crystal & symmetry & system & functional & remark & result & observed \\
\hline
ZnSnAs$_{2}$ (zinc tin arsenide) & R3m & selenium substitutional on arsenic (next to 1 Sn and 3 Zn), 12.5% Se & GGA-PBE & - & lattice constant a 4.237 Å; lattice constant c 20.68 Å; mean distance from the doped site to its 4 nearest neighbours 2.619 Å; change in volume per atom 1.916 % & - \\
GeHf3O8 & P-4m2 & - & GGA-PBEsol & - & lattice constant a 6.142 Å; lattice constant c 8.692 Å; density 3.727 g/cm³; mean distance to the nearest neighbour 1.849 Å; mean distance from Hf to its 4 nearest neighbours 1.928 Å & - \\
TiNb$_{2}$CN$_{2}$ & P$\bar{3}$m1 & - & GGA-PBE & - & lattice constant a 3.102 Å; lattice constant c 7.618 Å; density 7.158 g/cm³; mean distance to the nearest neighbour 2.171 Å; shortest distance between two atoms 2.148 Å & - \\
cubic perovskite BaNbO$_{3}$ & - & - & GGA-PBEsol & - & lattice constant a 4.082 Å & a = 4.085 Å (perovskite, first of two samples, powder diffraction) \\
LaFeSi (lanthanum iron silicide) & P4/nmm & - & GGA-PBEsol & - & lattice constant a 4.046 Å; lattice constant c 7.023 Å & a = 4.11, c = 7.16 Å (tetragonal layered 111-type, powder X-ray diffraction) \\
cubic perovskite BaZrO$_{3}$ & - & nitrogen substitutional on oxygen, 8.33% N & GGA-PBEsol & - & lattice constant a 4.202 Å; mean distance from the doped site to its 2 nearest neighbours 2.125 Å; change in volume per atom 0.827 % & - \\
MnBi$_{2}$Se$_{4}$ (manganese bismuth selenide) & P$\bar{1}$ & tin substitutional on bismuth (7-fold site), 1 in 8 & r²SCAN & not the ground state & lattice constant a 4.070 Å; lattice constant b 6.920 Å; lattice constant c 14.15 Å; mean distance from the doped site to its 7 nearest neighbours 3.141 Å; change in volume per atom -1.063 % & - \\
ZrSnSi$_{2}$SO$_{7}$ & Cm & - & r²SCAN & - & lattice constant a 9.220 Å; lattice constant b 6.679 Å; lattice constant c 6.082 Å; density 4.482 g/cm³; mean distance to the nearest neighbour 1.737 Å; mean distance from Zr to its 7 nearest neighbours 2.218 Å & - \\
Mg$_{6}$SiGe$_{2}$ & Immm & - & GGA-PBEsol & - & lattice constant a 4.491 Å; lattice constant b 6.345 Å; lattice constant c 13.46 Å; density 2.763 g/cm³; mean distance to the nearest neighbour 2.743 Å; mean distance from Ge to its 8 nearest neighbours 2.752 Å & - \\
Al$_{7}$P$_{2}$As$_{5}$ & R3m & - & r²SCAN & - & lattice constant a 3.975 Å; lattice constant c 68.12 Å & - \\
Ge$_{2}$BiSb$_{3}$Te$_{8}$ & P1 & lithium substitutional on germanium (site 2 of 2), 1 in 4 & GGA-PBE & - & lattice constant a 4.487 Å; lattice constant b 7.573 Å; lattice constant c 13.25 Å; mean distance from the doped site to its 6 nearest neighbours 3.023 Å; change in volume per atom 0.882 % & - \\
TaWTe$_{4}$ (tantalum tungsten telluride) & P$\bar{6}$m2 & niobium substitutional on tungsten, 1 in 4 & rev-vdW-DF2 & - & lattice constant a 3.646 Å; lattice constant c 13.61 Å; mean distance from the doped site to its 6 nearest neighbours 2.792 Å; change in volume per atom -1.365 % & - \\
WMo$_{3}$S$_{7}$Se & P3m1 & rhenium substitutional on molybdenum (site 3 of 3), 11.1% Re & PBE+D3(BJ) & - & lattice constant a 3.164 Å; lattice constant c 24.24 Å; mean distance from the doped site to its 6 nearest neighbours 2.384 Å; change in volume per atom -0.360 % & - \\
Zr$_{2}$W$_{3}$Ti$_{3}$Si$_{8}$ (zirconium tungsten titanium silicide) & Pmm2 & - & GGA-PBE & - & lattice constant a 3.135 Å; lattice constant b 8.073 Å; lattice constant c 9.995 Å; density 7.236 g/cm³; mean distance to the nearest neighbour 2.625 Å; mean distance from Zr to its 12 nearest neighbours 2.934 Å & - \\
Al$_{3}$InGa$_{2}$N$_{6}$ (aluminum indium gallium nitride) & P1 & - & GGA-PBE & - & lattice constant a 5.225 Å; lattice constant b 5.592 Å; lattice constant c 5.594 Å & - \\
TiHfCN & R3m & zirconium substitutional on hafnium, 1 in 7 & r²SCAN & - & lattice constant a 3.147 Å; lattice constant c 15.39 Å; mean distance from the doped site to its 6 nearest neighbours 2.275 Å; change in volume per atom 0.370 % & - \\
WZrSb$_{2}$Cl$_{2}$ & P$\bar{6}$m2 & selenium substitutional on chlorine, 12.5% Se & rev-vdW-DF2 & doubtful: the cells may differ in a second way, such as a distortion that only some of them made, so their differences needn't come from the stated change & lattice constant a 3.350 Å; lattice constant c 14.46 Å; mean distance from the doped site to its 3 nearest neighbours 2.638 Å; change in volume per atom 2.387 % & - \\
TaMoSe$_{4}$ (tantalum molybdenum selenide) & Pmmn & - & PBE+D3(BJ) & - & lattice constant a 3.355 Å; lattice constant b 12.57 Å; lattice constant c 5.821 Å; density 8.021 g/cm³; mean distance to the nearest neighbour 2.551 Å; mean spacing of the layers 6.284 Å & - \\
Ti$_{3}$CoAl$_{4}$ intermetallic & P3m1 & - & GGA-PBEsol & - & lattice constant a 2.857 Å; lattice constant c 17.27 Å & - \\
Mg3ZnSe4 & R-3m & - & GGA-PBEsol & - & lattice constant a 3.823 Å; lattice constant c 37.45 Å; density 4.772 g/cm³; mean distance to the nearest neighbour 2.692 Å; shortest distance between two atoms 2.657 Å & - \\
KCdSb (potassium cadmium antimonide) & P4/nmm & gallium substitutional on cadmium, 1 in 8 & GGA-PBEsol & - & lattice constant a 4.807 Å; lattice constant c 8.095 Å; mean distance from the doped site to its 4 nearest neighbours 2.857 Å; change in volume per atom 0.091 % & - \\
WMoN$_{2}$ (tungsten molybdenum nitride) & P6$_{3}$/mmc & carbon substitutional on nitrogen, 1 in 16 & GGA-PBEsol & - & lattice constant a 2.841 Å; lattice constant c 11.37 Å; mean distance from the doped site to its 6 nearest neighbours 2.153 Å; change in volume per atom 0.192 % & - \\
WRuO$_{4}$ (tungsten ruthenium oxide) & Cmmm & phosphorus substitutional on oxygen (next to 2 Ru and 1 W), 25% P & r²SCAN & - & lattice constant a 8.039 Å; lattice constant b 6.859 Å; lattice constant c 2.931 Å; mean distance from the doped site to its 3 nearest neighbours 2.336 Å; change in volume per atom 23.30 % & - \\
Zn2SSe & C2 & - & GGA-PBEsol & - & lattice constant a 5.498 Å; lattice constant b 5.497 Å; lattice constant c 5.499 Å; density 4.831 g/cm³; mean distance to the nearest neighbour 2.360 Å; mean distance from S to its 4 nearest neighbours 2.339 Å & - \\
MoGe2 & - & (001) film, about 8 Å thick & GGA-PBEsol & - & lattice constant a 3.297 Å; mean distance to the nearest neighbour 2.649 Å; height between the outermost atoms 6.728 Å & - \\
ZrPtSi$_{2}$ (zirconium platinum silicide) & Pmn2$_{1}$ & - & GGA-PBEsol & - & lattice constant a 4.064 Å; lattice constant b 5.749 Å; lattice constant c 5.294 Å & - \\
In$_{2}$PSb & R3m & sulfur substitutional on phosphorus, 1 in 7 & GGA-PBE & - & lattice constant a 4.489 Å; lattice constant c 21.80 Å; mean distance from the doped site to its 4 nearest neighbours 2.757 Å; change in volume per atom 1.277 % & - \\
ReSnS$_{2}$Te$_{2}$ & Imm2 & arsenic substitutional on tellurium (3-fold site), 25% As & GGA-PBEsol & - & lattice constant a 6.822 Å; lattice constant b 8.622 Å; lattice constant c 11.21 Å; mean distance from the doped site to its 3 nearest neighbours 2.595 Å; change in volume per atom 0.787 % & - \\
Cu2O & Pn-3m & - & GGA-PBEsol & - & lattice constant a 4.219 Å; density 6.327 g/cm³; mean distance to the nearest neighbour 1.827 Å; shortest distance between two atoms 1.827 Å & a = 4.273 Å (cubic cuprite, single crystal, 300 K, single-crystal synchrotron XRD), density = 6.1 g/cm³ (Cu2O type, 293 K, X-ray density) \\
ZrNb$_{3}$B$_{8}$ (zirconium niobium boride) & P6/mmm & - & r²SCAN & - & lattice constant a 6.235 Å; lattice constant c 3.377 Å; density 6.665 g/cm³; mean distance to the nearest neighbour 2.013 Å; mean distance from Nb to its 12 nearest neighbours 2.465 Å & - \\
Nb$_{2}$Cr$_{2}$CN & P4mm & - & GGA-PBEsol & - & lattice constant a 3.037 Å; lattice constant c 7.214 Å; density 7.883 g/cm³; mean distance to the nearest neighbour 2.041 Å; shortest distance between two atoms 1.972 Å & - \\
W$_{2}$CoB$_{2}$ (tungsten cobalt boride) & Immm & - & GGA-PBEsol & - & lattice constant a 3.165 Å; lattice constant b 4.529 Å; lattice constant c 7.049 Å; density 14.73 g/cm³; mean distance to the nearest neighbour 2.091 Å; shortest distance between two atoms 1.872 Å & a = 3.177 Å (quoted experimental cell, on the paper's own axes) \\